{"formula": "SiGa", "sg": "No. 216", "xc": "DFT (PBEsol)", "remark": "doubtful", "volume [Å³ per atom]": 22}
{"formula": "ordered Mg₀.₅Zn₀.₅O", "sg": "No. 115", "case": "under 5 GPa pressure", "measured": "Mg0.5Zn0.5O (alloy, P63mc): band gap = 4.5 eV (film)", "xc": "HSEsol", "calculated lowest direct band-gap energy E_dir [eV]": 3.718}